[PET-MAD-S 1.6 (machine-learned potential)] Fr2PdH4 [I4/mmm]: lowest optical phonon at the zone centre (negative if imaginary) = 34.13 cm⁻¹
[DFT-PBEsol] KAlSeTe [Cc]: computed band gap = 2.40 eV
[r2SCAN+rVV10] TiPt₂Se₅Te [#8]: density = 7.538 g/cm³, mean distance to the nearest neighbour = 2.514 Å, lattice constant a = 6.283 Å, lattice constant b = 10.98 Å, lattice constant c = 6.452 Å, β of the conventional cell = 108.1 °
[DFT-HSE06] Y₃GaO₆ [#36], ε_[100] = +1.6%, uniaxial: electron effective mass = 0.46 electron masses
[r2SCAN-L] Mo₃S₄Se₂ [#156] (remark: doubtful: it includes the strain energy of another functional's geometry): formation energy = -0.88 eV per atom
[DFT-r2SCAN] FePtNi2Si5 [Imm2]: computed band gap = 0.00 eV
[DFT-r2SCAN] Mg2Si [Pnma], +1.6% uniaxial strain along [001]: volume = 19.6 Å³ per atom; vs lab value: unstrained Mg2Si (Fm-3m): volume = 21.22 Å³/atom (diffraction)
[PET-OMat-S (machine-learned potential)] Mn₃Zn [#166] (remark: without LO-TO splitting): highest zone-center phonon = 229 cm⁻¹
[DFT-PBEsol] Ba₂SrMnO₆ [#225]: volume = 14.5 Å³ per atom
[r2SCAN50] ordered BeSn₀.₅Ge₀.₅P₀.₅As₁.₅ [#1], P = 1 GPa: computed smallest direct gap = 3.543 eV
[DFT-r2SCAN] Co₂PtPd₈ [#12]: density of states within about 0.4 eV of the Fermi level = 0.977 states/eV per atom, spin polarisation near the Fermi level = -36.12 %, largest spin moment on one atom = 2.308 μB
[DFT (LDA)] A15 Cr3Rh [Pm-3n]: density of states within about 0.2 eV of the Fermi level = 1.639 states/eV per atom
[PET-OMAD-S (machine-learned potential)] Cd3HgS4 [Amm2], -0.75% biaxial strain in the (010) plane: energy relative to the unstrained cell = 0.762 meV/atom, mean in-plane stress, positive in tension = -0.614 GPa
[DFT-HSE06] B5AlN4P2 [R3]: computed smallest direct gap = 3.567 eV, hole mass (harmonic mean over directions) = 0.774 m_e
[DFT-HSE06] BaPt2Si [P63/mmc]: volume = 22.8 Å³ per atom
[DFT (LDA)] AuPF₆ [#225]: formation energy = -2.13 eV per atom
[r2SCAN+D3(BJ)] CH₄N₂O [#14]: volume = 8.6 Å³ per atom
[MACE-MPA-0 (machine-learned potential)] BeHg₂Se₂Te [#156]: formation energy = -0.27 eV per atom
[DFT-PBEsol] KGaGeO₄ [#82], ε_[110] = -3%, uniaxial: hole mass (harmonic mean over directions) = 4.041 m_e, energy relative to the unstrained cell = 2.864 meV/atom, uniaxial stress, positive in tension = -1.764 GPa
[SCAN+rVV10] YNi₂Cd [#194]: density of states within about 0.2 eV of the Fermi level = 0.531 states/eV per atom
[DFT-HSE06] Bi2S3O10 [C2/c] (remark: doubtful: it includes the strain energy of another functional's geometry): formation energy = -1.34 eV per atom
[GFN1-xTB (tight binding)] TiS [#187], P = 16 GPa: density of states within about 0.2 eV of the Fermi level = 1.269 states/eV per atom, mean Fermi velocity = 0.768 10⁵ m/s
[BEEF-vdW] V₅CuC₂ [#71], cell parameters taken from V₅AuC₂: density of states within about 0.2 eV of the Fermi level = 0.771 states/eV per atom
[DFT-HSE06] chalcopyrite AgAlS₂ [#122]: volume = 21.3 Å³ per atom; vs lab value: volume = 20.80 Å³/atom (diffraction)